Q: What does HSE06+D3(BJ) give for wurtzite AlSb (P = 0.5 GPa)?
A: The theoretical Eg (direct) is 1.645 eV.
Experiment gives AlSb (F-43m) at ambient pressure a smallest direct gap of 2.3 eV (300 K).

Q: What does r²SCAN give for Os (P63/mmc) (at 5 GPa)?
A: The average DOS within approximately ±0.2 eV of the Fermi level is 0.556 states/eV per atom and the average vF is 8.380 10⁵ m/s.

Task: estimate the PBE result for trigonal SnGe7 (No. 156).
Answer: a-axis lattice constant 4.147 Å, c-axis length 13.65 Å, volumetric mass density 5.120 g/cm^3 and mean nearest-neighbour distance 2.522 Å

Task: estimate the GW (G0W0 from PBE) result for Janus SnSSe (P = 1 GPa).
Answer: theoretical Eg (direct) 1.822 eV

Task: estimate the PET-OMat-S (machine-learned potential) result for monoclinic Co4HfZrSi4 (No. 12).
Answer: Hill-averaged shear modulus GH 98.71 GPa and modulus of elasticity (Hill average) 250.3 GPa

Q: What does PBE give for an atomically thin sheet of WSeS (uniaxial Δa/a0 = +2.25% at fixed transverse dimensions, with a the shortest lattice vector) (remark: doubtful)?
A: The ionization potential (IP) is 5.3 eV.

Q: What does EAM (force field) give for tetragonal NiAgCu2 (No. 123)?
A: The lowest Γ-point phonon frequency excluding acoustic modes (imaginary reported as negative) is 116.0 cm^-1.

Q: What does r²SCAN give for an atomically thin sheet of CoNiO4?
A: The magnetic moment per atom is 0.2 Bohr magnetons per atom.

Task: estimate the PBEsol result for monoclinic Hg2STe (No. 8).
Answer: volume per atom 30 Å3/atom

Task: estimate the optB88-vdW result for Ni (Fm-3m).
Answer: average DOS within approximately ±0.2 eV of the Fermi level 1.703 states/eV per atom, average vF 2.787 10⁵ m/s, spin polarisation of the electronic states near the Fermi level -79.64 % and largest atomic spin magnetic moment 0.592 μB
In experiments on Ni (Fm-3m), the ordered moment is 0.62 μB (for Ni, neutron scattering).

Task: estimate the PBEsol result for orthorhombic Ba2ZrTiO6 (No. 25) (-0.75% strain applied along the [001] axis).
Answer: electron effective mass m* 1.42 mₑ

Q: What does PBEsol give for an atomically thin sheet of W2Se3Te?
A: The electron effective mass m* is 0.39 mₑ.

Task: estimate the HSE06@PBE result for tetragonal Ag2PdBr4 (No. 123).
Answer: theoretical Eg (direct) 1.933 eV

Q: What does PBEsol give for orthorhombic Zr2VRu3Si3 (No. 38) (uniaxially strained by +4.5% along [001], zero transverse strain) (remark: doubtful)?
A: The largest atomic spin magnetic moment is 0.914 μB.

Q: What does LDA give for trigonal InH3 (No. 164) (P = 12 GPa)?
A: The volume per atom is 9 Å3/atom.

Task: estimate the PBE result for orthorhombic Ta3Nb5N8 (No. 44) (+2.4% strain applied along the [001] axis).
Answer: longest center-to-vertex distance in the Nb coordination polyhedron 2.262 Å and average lateral strain -0.561 %

Q: What does PBEsol give for orthorhombic HfZrNb2O8 (No. 25) ((001) in-plane biaxial strain of -1%)?
A: The volume per atom is 10 Å3/atom.

Q: What does PBE give for trigonal GaAl2N3 (No. 156) (P3m1 ordering, 17% unlike pairs) (remark: doubtful: it includes the strain energy of another functional's geometry)?
A: The energy measured from that of the P3m1 ordering with an unlike-pair fraction of 33% is -1.103 meV/atom.

Task: estimate the PBE+U result for rhombohedral Cr8TlO13 (No. 148).
Answer: E_form -2.1 eV atom⁻¹

Task: estimate the PET-OMAD-S (machine-learned potential) result for CdZnS2 (P3m1).
Answer: Hill-averaged shear modulus GH 23.24 GPa, modulus of elasticity (Hill average) 62.39 GPa, stiffness matrix element C11 94.45 GPa, stiffness matrix element C12 50.75 GPa, stiffness matrix element C13 45.68 GPa and stiffness matrix element C33 122.7 GPa

Q: What does PBE give for orthorhombic WPdSi (No. 62) ((001) in-plane biaxial strain of +1%)?
A: The volume per atom is 15 Å3/atom.

Task: estimate the r²SCAN result for Hf2S3Te (P3m1).
Answer: theoretical VBM–CBM gap 0.0 eV

Q: What does PET-OMAD-S+D3(BJ) (machine-learned potential) give for hexagonal SnSiC2 (No. 186)?
A: The stiffness matrix element C44 is 80.75 GPa.

Task: estimate the PBE result for monoclinic Mn4Ir3RhSi4 (No. 6) (uniaxially strained by -2.4% along [010], zero transverse strain).
Answer: mean nearest-neighbour distance 2.428 Å, shortest Ir–X distance (X in the first shell) 2.334 Å and longest center-to-vertex distance in the Ir coordination polyhedron 2.442 Å

Q: What does RPBE give for hexagonal InSc3N4 (No. 187) (remark: doubtful: it includes the strain energy of another functional's geometry)?
A: The E_form is -1.1 eV atom⁻¹.

Task: estimate the rev-vdW-DF2 result for rhombohedral PI3 (No. 148).
Answer: volume per atom 37 Å3/atom

Q: What does PBEsol give for trigonal ScAl3N4 (No. 156)?
A: The electron effective mass m* is 0.93 mₑ.

Q: What does PBE give for tetragonal TlGa2P3 (No. 119)?
A: The electron effective mass m* is 0.03 mₑ.

Q: What does GW (G0W0 from PBE) give for wurtzite AlN (No. 186)?
A: The theoretical VBM–CBM gap is 5.5 eV.
Experimentally, it has a band gap of 6.02 eV (wurtzite, 298 K).

Q: What does PET-OMat-S (machine-learned potential) give for Hf2SnGeO8 (P2)?
A: The bulk modulus B is 165 GPa.

Q: What does PBE give for rhombohedral CuGaS2 (No. 160) (remark: doubtful)?
A: The E − E(I-42d) is 175.2 meV/atom.

Task: estimate the PET-OMAD-S (machine-learned potential) result for orthorhombic FeSeS (No. 31) ((100) in-plane biaxial strain of -1.2%).
Answer: total energy per atom referenced to zero strain 4.029 meV/atom and mean in-plane stress σ∥ (positive = tensile) -3.930 GPa